1. chalcopyrite LiInSe2 (I-42d): DFT (PBEsol) E$_{form}$ -0.9 eV per atom
2. 211 MAX phase vanadium aluminum carbide, uniaxial strain ε = +1.2% along [11$\bar{2}$0]: r2SCAN meta-GGA near-Fermi-level density of states (DOS, window half-width ≈ 0.2 eV) 0.550 states/eV per atom, E$_{strain}$ 1.596 meV atom⁻¹, axial stress under uniaxial loading (tensile positive) 3.514 GPa
3. alumina (Pnnm, no. 58), 8 GPa: DFT (PBE) cell volume per atom 11 Å3/atom; vs lab value: Al2O3 (R-3c) at ambient pressure: volume 8.47 Å³/atom (300 K, diffraction)
4. HgN$_{2}$Sn (R3m, no. 160), [11$\bar{2}$0] axis strained by +2.4%, remaining dimensions unchanged: PET-MAD-S 1.6 (machine-learned potential) E$_{strain}$ 4.265 meV atom⁻¹, axial stress under uniaxial loading (tensile positive) 3.415 GPa
5. IPb$_{2}$Sb (P3m1, no. 156): DFT (PBE) (remark: without LO-TO splitting) top zone-centre optical mode 111 cm-1
6. AlBGaN$_{3}$ (P3m1, no. 156): rev-vdW-DF2 electron band mass 0.85 m₀
7. ReWSe₄ (No. 187): PBE+D3(BJ) (remark: doubtful) magnetization M 0.1 μB per atom
8. ordered In$_{0.5}$Ga$_{0.375}$Al$_{0.125}$N (P3m1, no. 156): MACE-MPA-0 (machine-learned potential) cell volume per atom 14 Å3/atom
9. SSeW, atomically thin sheet, strained +0.75% along both in-plane axes: DFT (PBE) calculated band gap 1.6 eV
10. As$_{2}$B$_{3}$GaN$_{2}$ (Pmm2, no. 25): GFN1-xTB (tight binding) (remark: doubtful: it relaxed to a cell whose proportions differ from the given one's by over 8%) lowest zone-centre optic mode frequency (negative when imaginary) -337.0 cm-1
11. ordered Mg$_{0.25}$Cd$_{0.5}$Zn$_{0.25}$Se (Amm2, no. 38), uniaxial strain ε = -3.6% along [100]: DFT (PBEsol) (remark: doubtful) mean electronic dielectric constant ε$_{∞}$ 7.023, polarization-averaged long-wavelength refractive index 2.650
12. Sr2MgIrO6 (Fm-3m), +1% biaxial strain in the (111) plane: PET-OMat-S (machine-learned potential) E$_{strain}$ 1.799 meV atom⁻¹, ⟨σ$_{∥}$⟩ (tension positive) 2.291 GPa
13. C$_{2}$SiTa (P3m1, no. 156), biaxially strained by -0.5% in the (0001) plane: DFT (PBEsol) lattice strain Δd/d$_{0}$ of the (0001) planes 0.321 %
14. Al$_{8}$Cu$_{4}$Lu (I4/mmm, no. 139), biaxially strained by +1% in the (001) plane: r2SCAN meta-GGA lattice parameter a 8.798 Å, unit cell dimension c 5.036 Å, theoretical density 5.496 g/cm3, nearest-neighbor distance averaged over all atoms 2.617 Å, min. Al–1NN distance 2.550 Å, longest center-to-vertex distance in the Al coordination polyhedron 3.164 Å
15. ordered Rb$_{0.5}$Li$_{0.5}$I$_{0.5}$Br$_{0.5}$ (R3m, no. 160): DFT-LDA calculated band gap 3.1 eV
16. AlBN2 (R3m), +0.5% uniaxial strain along [0001]: DFT (PBEsol) ε(0) 10